DFT results

Crystal; Symmetry; Case; observed; Theory; Computed smallest direct gap [eV]
Bi2 Ga1 O6 Sc1; R3; -0.5% [0001] uniaxial strain; -; B3LYP; 4.792
As1 Na1 Zn1; P4/nmm; -; -; GW (G0W0 from PBE); 1.078
Bi1 Cs2 F6 Na1; Fm-3m; -; -; DFT (LDA); 5.204
Cl1 Cu1 La1 N1; R3m; -; -; HSEsol; 3.397
ordered Ga0.25Al0.75N; Pm; +2.25% (001) biaxial strain, out-of-plane dimension fixed; Ga0.25Al0.75N (alloy, wurtzite, P63mc): band gap 5.25 eV (film, 300 K, deep-UV photoluminescence); DFT-r2SCAN; 3.812
Ag1 Al1 B4 C4; P2/m; -1% [001] uniaxial strain; -; DFT-PBE; 0.453
Cd1 O4 Sn3; -; free-standing 2D crystal, +1% in-plane uniaxial strain perpendicular to the shortest lattice vector; -; HSE06@PBE; 2.645
MgZn2O3; Cmc21; +4.5% shear strain between [010] and [100]; MgZn2O3 (alloy, P63mc): band gap 3.99 eV (film, optical transmission); LAK; 2.442
alpha-KHF2; I4/mcm; +1.5% uniaxial strain along [110]; -; GW (G0W0 from PBE); 11.19
O4 Sc2 Zn1; Fd-3m; -; -; DFT-PBE; 2.961
TiO2 (titanium(IV) oxide); P3221; +2.4% equibiaxial strain in (11-20); unstrained TiO2 (anatase, I41/amd): smallest direct gap 3.5 eV; DFT-r2SCAN; 3.784
vacancy-ordered double perovskite rubidium hexabromostannate(IV); -; in the Cs2SnBr6 lattice; -; PBE0@PBE; 3.119
As2 Cu3 I2 Ta1; Cmm2; -; -; r2SCAN0; 2.392
Ga3AlO6; Cm; -; Al0.5Ga1.5O3 (alloy, monoclinic beta, C2/m): band gap 5.15 eV (film, XPS energy loss onset); DFT-r2SCAN; 3.588
ordered In0.25Al0.75P; Amm2; in the InAl3As4 lattice; -; PBEsol0; 2.786
Hf1 Pt1 S2 Se2; P2/m; -; -; DFT-PBEsol; 0.598